DFT results

Ag2MnSiSSe3 in #8 by PBEsol -> average volume per atom 23 Å3/atom
Al5NAs2Sb2 in #160 by r2SCAN -> average volume per atom 23 Å3/atom
MgSiAsP in C2, C2 order by HSE06 -> average volume per atom 22 Å3/atom
In2NP in #129, external pressure of 2 GPa by r2SCAN -> average volume per atom 18 Å3/atom
Ta2W3Mo2 in #166, +2% (0001) biaxial strain by HSE12s -> average volume per atom 16 Å3/atom
InBi2 in #191, +0.8% [1-100] uniaxial strain by optB88-vdW -> average volume per atom 33 Å3/atom
MnAg2 in C2/m by PBEsol -> average volume per atom 16 Å3/atom
LaTaN2O in #69, -1.5% (001) biaxial strain by HSE06 -> average volume per atom 13 Å3/atom
C4H12Br4FeP in F-43m, at 1 GPa by HSE06+D3 -> average volume per atom 14 Å3/atom
AuTaBr6 in #148, external pressure of 4 GPa by PBEsol -> average volume per atom 25 Å3/atom
SrP2PtO6 in R-3m by MACE-MPA-0 (machine-learned potential) -> average volume per atom 13 Å3/atom
Nb4TiC3 in #194, external pressure of 8 GPa by GAM -> average volume per atom 13 Å3/atom
ZrB12 in #225, -1% (001) biaxial strain by r2SCAN -> average volume per atom 8 Å3/atom; vs expt.: unstrained ZrB12 (Fm-3m): volume = 7.81 Å³/atom (140 K, diffraction)
Cu5WSi4 in #123 by HSE06 -> average volume per atom 13 Å3/atom
HgCd3S4 in R3m by PBEsol -> average volume per atom 25 Å3/atom
C14H8Se2 in #61 by r²SCAN+rVV10 -> average volume per atom 11 Å3/atom; vs expt.: volume = 11.95 Å³/atom (293 K, diffraction)
stannite Cu2ZnSiTe4 in #121, -1.5% (110) biaxial strain by PET-OMat-S (machine-learned potential) -> average volume per atom 27 Å3/atom
C4H5BrClN3 in #2 by PET-MAD-S 1.6+D3(BJ) (machine-learned potential) -> average volume per atom 12 Å3/atom; vs expt.: volume = 11.97 Å³/atom (158 K, diffraction)
CdSb2 in Pa-3 by MS-B86bl -> average volume per atom 29 Å3/atom
TiRuAs2O8 in #38 by SevenNet-0 (machine-learned potential) -> average volume per atom 13 Å3/atom
Nb in Im-3m, +1.6% biaxial strain in the (110) plane by optB88-vdW -> average volume per atom 18 Å3/atom; vs expt.: unstrained Nb (Im-3m): volume = 18.56 Å³/atom (diffraction)
Mg4IrAuIn2 in P-6m2 by r2SCAN -> average volume per atom 20 Å3/atom
TiMo3S2Te6 in P3m1, at 3 GPa by r²SCAN+rVV10 -> average volume per atom 23 Å3/atom
MgZrZn in #129 by r2SCAN -> average volume per atom 20 Å3/atom
Sc4AsSe4 in #12 by HSEsol -> average volume per atom 22 Å3/atom
CaBi2TiO6 in #146, external pressure of 8 GPa by HSE06 -> average volume per atom 13 Å3/atom
Sc2S3 in #70, +1.2% (001) biaxial strain by r²SCAN+D3(BJ) -> average volume per atom 21 Å3/atom
V5Pd in C2/m, -0.75% biaxial strain in the (001) plane by HSE06 -> average volume per atom 13 Å3/atom
Zr6P3Se4S2 in C2/m by rev-vdW-DF2 -> average volume per atom 22 Å3/atom
CrCu2ZnN in #123, -1.5% (001) biaxial strain by MACE-MPA-0 (machine-learned potential) -> average volume per atom 11 Å3/atom
ZrTi2Pt3Si3 in #156, -1% (0001) biaxial strain by HSE06 -> average volume per atom 17 Å3/atom
MoS2 in #187, +1.5% (0001) biaxial strain by HSE06+D3 -> average volume per atom 19 Å3/atom; vs expt.: unstrained MoS2 (R3m): volume = 17.61 Å³/atom (diffraction)